Calculations on α-TiNBr in Pmmn (-4.5% uniaxial strain along [001]) with vdW-DF-C09 yield a lowest zone-centre optic mode frequency (negative when imaginary) of 83.93 cm^-1. Calculations on TaNbCo3Cu3 in #187 with DFT (r2SCAN) yield a lattice parameter a of 5.208 Å, a unit-cell edge length c of 4.202 Å, a mass density of 10.79 g/cm^3, an average nearest-neighbour interatomic distance of 2.520 Å, a shortest bond length from Co to its first coordination sphere of 2.517 Å and a distance from Co to its farthest first-shell neighbor of 2.691 Å. With DFT (PBEsol), we obtain for BaPbHf2O6 in P4/mmm (-4.5% biaxial strain in the (001) plane, other dimensions held) an average nearest-neighbour interatomic distance of 2.155 Å, a shortest bond length from Hf to its first coordination sphere of 1.973 Å and a distance from Hf to its farthest first-shell neighbor of 2.085 Å. With DFT (PBE), we obtain for a 2D sheet of Ti3SnS8 an average nearest-neighbour interatomic distance of 2.459 Å, a thickness d from the bottommost to the topmost atom of 2.877 Å, a lattice parameter a of 7.022 Å and an average distance from the Ti site to its 6 nearest neighbors of 2.450 Å. Calculations on RuAl in #221 (on the lattice of RuSi) with DFT (PBE) yield a density of states within about 0.2 eV of the Fermi energy of 0.738 states/eV per atom and a ⟨vF⟩ of 5.900 10⁵ m/s. Calculations on L12 Pt3Ga in #221 (on the lattice of Pt3Al) with r2SCAN+rVV10 yield a calculated band gap Eg of 0.0 eV. With r2SCAN+D3(BJ), we obtain for In2TeP in #74 (at 4 GPa) a volume of 24 A^3/atom. With SCAN, we obtain for a 2D sheet of Ba3SnO4 (remark: doubtful) an electron affinity (EA) of 2.3 eV. In the lab, CaSnO3 (R-3) shows a volume of 13.29 Å³/atom (diffraction). With PET-OMAD-S (machine-learned potential), we obtain for ilmenite-type CaSnO3 a volume of 13 A^3/atom. With DFT (PBE), we obtain for VNiSi in #216 a volume of 14 A^3/atom. With GFN1-xTB (tight binding), we obtain for SnSi11 in #8 (-1.5% biaxial strain in the (001) plane) a volume of 22 A^3/atom. Calculations on Ta2O5 in #59 (+2.25% biaxial strain in the (001) plane, other dimensions held) with PET-OMat-S (machine-learned potential) yield a total energy per atom referenced to zero strain of 23.12 meV atom⁻¹ and an average in-plane stress (tensile positive) of 11.03 GPa. Calculations on rock-salt YN in Fm-3m (+1.6% biaxial strain in the (001) plane, other dimensions held) with DFT (LDA) yield a total energy per atom referenced to zero strain of 9.560 meV atom⁻¹ and an average in-plane stress (tensile positive) of 6.581 GPa. Calculations on a sheet of ZrTiP2Cl2 (+0.5% biaxial strain in its plane) with DFT (PBE) yield a total energy per atom referenced to zero strain of 0.539 meV atom⁻¹ and an average in-plane stress (tensile positive) of 0.573 N/m. Calculations on Fe2BSb in #4 with MACE-MPA-0 (machine-learned potential) yield a volume of 14 A^3/atom. With MACE-MPA-0 (machine-learned potential), we obtain for Sc3GaAs4 in #156 (remark: doubtful; without LO-TO splitting) an ω_max(Γ) of 233 cm^-1. With PET-OMat-S (machine-learned potential), we obtain for W15Co in #221 a ΔEf of 0.1 eV per atom. With PET-MAD-S 1.6 (machine-learned potential), we obtain for HgZn4S3Se2 in #8 (+2% biaxial strain in the (0001) plane) a total energy per atom referenced to zero strain of 6.318 meV atom⁻¹ and an average in-plane stress (tensile positive) of 2.226 GPa. Calculations on Hf3Sb2S3 in #189 with MACE-MPA-0 (machine-learned potential) yield a K0 of 73 GPa. With DFT (r2SCAN), we obtain for Th3Al2 in #127 a lowest zone-centre optic mode frequency (negative when imaginary) of 46.51 cm^-1. Calculations on rock salt ScBi with DFT (r2SCAN) yield a volume of 27 A^3/atom. Calculations on TiW in Cmmm with PET-MAD-S 1.6 (machine-learned potential) yield a lowest zone-centre optic mode frequency (negative when imaginary) of 140.5 cm^-1. With DFT (PBEsol), we obtain for InMnO3 in #194 (spins ferromagnetic) a magnetic moment of 0.8 μB/atom. Calculations on In2AsP in P3m1 (+2% biaxial strain in the (0001) plane, other dimensions held) with DFT (r2SCAN) yield a calculated band gap Eg of 0.4 eV. With DFT (PBEsol), we obtain for Ga3As2Sb in #156 a ΔEf of -0.2 eV per atom. With optB88-vdW, we obtain for TaNbMo in #156 a ΔEf of -0.1 eV per atom. With AM05, we obtain for B20 CoSi in #198 (+1% biaxial strain in the (001) plane) a volume of 11 A^3/atom. With DFT (PBE), we obtain for KAgZrS3 in #63 a mass density of 3.920 g/cm^3, an average nearest-neighbour interatomic distance of 2.617 Å, a lattice parameter a of 3.854 Å, a cell parameter along the b axis of 14.50 Å, a unit-cell edge length c of 10.13 Å and an average distance from the Ag site to its 4 nearest neighbors of 2.487 Å. As measured, unstrained Ba2CoMoO6 (Fm-3m) has a volume of 13.22 Å³/atom (diffraction). With DFT (PBEsol), we obtain for double perovskite Ba2CoMoO6 (-2% biaxial strain in the (001) plane) a volume of 13 A^3/atom. With DFT (PBEsol), we obtain for Cd2SSe in P3m1 a mass density of 5.263 g/cm^3 and an average nearest-neighbour interatomic distance of 2.555 Å. As measured, unstrained Ru2Si3 (high-temperature, P-4c2) has a band gap of 0.44 eV (thermal gap). With MS2, we obtain for tetragonal Ru2Si3 in P-4c2 (+1.5% biaxial strain in the (001) plane) a calculated lowest direct band-gap energy E_dir of 0.386 eV. Calculations on AuSb2 in Fm-3m with DFT (PBEsol) yield a density of states within about 0.2 eV of the Fermi energy of 0.329 states/eV per atom and a ⟨vF⟩ of 11.19 10⁵ m/s.